According to LDA, MnMoP2 (P-3m1) has a magnetic moment of 0.35 μB per atom. At the PBE level, SiTa (I-4m2) shows a cell volume per atom of 16.8 Å³ per atom. At the LDA level, SeTeTi (Pm) (remark: doubtful: it includes the strain energy of another functional's geometry) shows a formation energy per atom of -0.92 eV/atom. According to GLLB-SC, GeN4Si2 (R3m) has a calculated band gap E_g of 4.61 eV. According to PBE+U, Cd2Co9Gd (R-3m) has a cell volume per atom of 13.9 Å³ per atom. As measured, Al2S4Zn (Fd-3m) has a band gap of 3.5 eV (single crystal, 300 K, optical absorption edge). At the PBEsol level, spinel Al2S4Zn shows a calculated band gap E_g of 2.38 eV. According to PBEsol, ZrSi3O8 (Cmmm) (remark: doubtful; without LO-TO splitting) has a highest Γ-point phonon frequency of 897 cm^-1. Experimentally, unstrained O2Si (quartz, P3121) has a band gap of 9.0 eV (approximate). According to HSE06@PBE, beta-quartz O2Si (+1% uniaxial strain along [0001]) has a calculated band gap E_g of 7.50 eV. At the r2SCAN+rVV10 level, InN3ScY (Imm2) (+5.4% shear strain between [001] and [100]) shows a hole conductivity effective mass (directional harmonic mean) of 0.624 m₀, an E_strained − E_unstrained of 9.131 meV/atom and a shear stress of 4.139 GPa. At the r²SCAN level, Al2NbO8Ta (Pnc2) shows a largest Al–ligand distance in the first coordination shell of 1.926 Å. According to r2SCAN+D3(BJ), CdMgO4Zn2 (Amm2) (+0.75% uniaxial strain along [010]) has an electron effective mass of 0.23 m₀. According to PBE+D3(BJ), GaIn3Se3Te (P3m1) has a cell length a of 4.029 Å, a cell parameter along the c axis of 33.46 Å, a ρ of 5.499 g/cc, an average nearest-neighbor distance of 2.652 Å, a distance from tellurium to the closest atom in its first coordination shell of 2.791 Å and a largest Te–ligand distance in the first coordination shell of 2.793 Å. Experimentally, TeZn (P63mc) has a band gap of 2.3 eV (nanostructure, micro-photoluminescence of single nanowires at room temperature). At the PBE0@PBE level, wurtzite TeZn (P6_3mc) shows a calculated band gap E_g of 2.98 eV. At the PBEsol level, CdCrTe2 (Cm) (remark: not the ground state) shows a cell volume per atom of 31.2 Å³ per atom. According to PBE0@PBE, Ge4S2SeTe (Pm) (+2% biaxial strain in the (001) plane) has a calculated direct band gap of 1.901 eV. At the PET-OMat-S (machine-learned potential) level, AlMg (R-3m) (-3% uniaxial strain along [1-100]) (remark: without LO-TO splitting) shows a highest Γ-point phonon frequency of 286 cm^-1. According to PBE, Sn3SiO8 (Cmmm) (at 5 GPa) has an electron effective mass of 0.22 m₀. Experimentally, CMgO3 (R-3c) has a highest zone-centre phonon of 1446 cm⁻¹ (single crystal, Raman). According to r²SCAN, magnesite (CMgO3) (remark: without LO-TO splitting) has a highest Γ-point phonon frequency of 1458 cm^-1. At the PBE level, BiGaPb6 (R-3m) shows a calculated band gap E_g of 0.00 eV. According to PW91, HfMo4N6Zr (P-3m1) has a cell volume per atom of 10.7 Å³ per atom. When Cs3Sb (alloy, Fd-3m) is measured, the band gap is 1.6 eV (300 K). According to HSE03, cubic Cs3Sb has a calculated direct band gap of 1.387 eV. According to PBEsol, AlGaS3 (R-3) has a ρ of 3.658 g/cc, an average nearest-neighbor distance of 2.373 Å, a cell length a of 6.075 Å, a cell parameter along the c axis of 16.44 Å and an average S-site bond length (4 nearest neighbors) of 2.434 Å. At the PBE level, Cu2GaInO4 (P-3m1) shows a cell length a of 3.190 Å, a cell parameter along the c axis of 11.68 Å, a ρ of 6.063 g/cc and an average nearest-neighbor distance of 1.927 Å. According to PBE0@PBE, SrBaZr2O6 (P4/mmm) has a calculated band gap E_g of 5.81 eV.